- Hf2SSe3 (space group No. 10), substitutional bromine on the sulfur site, 1 of 4 replaced: HSE06+D3(BJ) theoretical width of the largest electronic gap close to EF 1.023 eV, theoretical E_LUMO − E_HOMO 0.000 eV; vs lab value: undoped Hf2SSe3 (alloy, P-3m1): band gap 1.35 eV (300 K, optical absorption edge)
- Zr5RuCo4 (space group P4/mmm), (110) surface, 9.0 Å film: PBEsol WF 3.92 eV
- GeTe (space group No. 83), (100) face, slab thickness = 11.1 Å: r²SCAN ionization energy 4.65 eV
- RbKLiAs (space group P21/m): PBEsol average distance d_avg from Li to the 2 nearest atoms 2.480 angstrom
- NiCoIr2, (100)-oriented film, approximately 7 Å thick: r²SCAN (remark: doubtful) WF 5.13 eV
- Re2STe3 (space group P-1), sheet, 1 layer: r2SCAN+D3(BJ) ΔHf -0.20 eV per atom
- CuIr (space group No. 12): mTASK theoretical energy gap 0.00 eV
- Mo2SSe3, substitutional arsenic on the selenium site (site 2 of 3) in a sheet, 1 of 18 replaced: PBEsol (remark: doubtful) WF 5.67 eV